DFT results

formula, space group, case, functional, remark, cell volume per atom [A^3/atom], observed
O6 Pb1 Sr1 Ti2, P4/mmm, +2.25% biaxial strain in the (001) plane, PBEsol, -, 12, -
CsCl-type TiCo, -, -1.5% uniaxial strain along [111], AM05, doubtful, 13, -
Al1 As4 B3, Imm2, -, GFN1-xTB (tight binding), doubtful: it relaxed to a cell whose proportions differ from the given one's by over 8%, 17, -
AuCu3-type YIn₃, -, -, PBEsol, -, 24, volume = 24.33 Å³/atom (diffraction)
I6 Pb2 Zn1, P3m1, -, LDA, -, 36, -
Cd1 N1 Sb1 Si1, P3m1, at 1 GPa, r2SCAN, -, 21, -
Ag1 Na1 O1, I4/mmm, -, PBE+D4, -, 17, volume = 17.43 Å³/atom (diffraction)
MoSeTe, P-6m2, -1.5% biaxial strain in the (0001) plane, PBE+D3(BJ), -, 21, -
Ge1 Si1, P3m1, -, LDA, -, 21, -
O6 Sn1 Sr2 Ti1, P4/mmm, started as P4mm, rigid-ion Morse (force field), -, 13, -
Nb1 O8 Ta1 W2, Pm, +3% uniaxial strain along [001], PBEsol, -, 11, -
In1 Tl1, R3̄m, -, PET-MAD-S 1.6 (machine-learned potential), -, 28, -
Cd3 S4 Zn1, P4̄3m, +0.5% biaxial strain in the (001) plane, Stillinger-Weber (force field), -, 24, -
Te2 Zr1, P3̄m1, +1% biaxial strain in the (0001) plane, PBE+D3(BJ), -, 29, -
SiSn, P63mc, started as P63mc (form 2), PBEsol, -, 27, -
Pb2 S1 Se1, R3̄m, -, LDA, -, 26, -